According to r²SCAN+rVV10, tetragonal InSbO4 (indium antimonate) (I41md) has a cell volume per atom of 12.2 Å³/atom.
According to r²SCAN, monoclinic CuCd2GaS4 (P2) has a cell volume per atom of 21.8 Å³/atom.
At the r²SCAN+U level, rhombohedral WO3 (tungsten trioxide) (R3c) shows a cell volume per atom of 13.4 Å³/atom. In the lab, WO3 (P21/c) shows a volume of 13.22 Å³/atom (diffraction).
According to r²SCAN, Cu3Ga (I4/mmm) has a cell volume per atom of 12.1 Å³/atom.
According to r²SCAN, Cu3Si2 (R-3m) has a cell volume per atom of 12.2 Å³/atom.
According to r²SCAN, orthorhombic TiGe (Pnma) has a cell volume per atom of 15.9 Å³/atom.
At the r²SCAN level, V6CrIr (I4/mmm) shows a cell volume per atom of 13.0 Å³/atom.
At the r²SCAN level, GdV3O6 (Pnma) shows a cell volume per atom of 10.9 Å³/atom.
At the r²SCAN+rVV10 level, triclinic Ge34Sb5 (P-1) shows a cell volume per atom of 24.0 Å³/atom.
According to r²SCAN, triclinic Pt14CuGe (P-1) has a cell volume per atom of 15.1 Å³/atom.
According to r²SCAN, hexagonal RbHf2NbN4 (P63mc) has a cell volume per atom of 13.3 Å³/atom.
At the r²SCAN+rVV10 level, hexagonal Cu4Sn3Sb (P-6m2) shows a cell volume per atom of 18.5 Å³/atom.
According to r²SCAN, orthorhombic CuSiB6 (Cmce) has a cell volume per atom of 8.9 Å³/atom.
According to r²SCAN+U, rhombohedral Ba8Ni3Ta4O24 (R-3m) has a cell volume per atom of 14.2 Å³/atom.
According to r²SCAN+rVV10, orthorhombic Sr2Si5N8 (Pmn21) has a cell volume per atom of 12.1 Å³/atom.
At the r²SCAN+rVV10 level, wülfingite (zinc hydroxide) shows a cell volume per atom of 10.3 Å³/atom. As measured, Zn(OH)2 (P212121) has a volume of 10.72 Å³/atom (298 K, diffraction).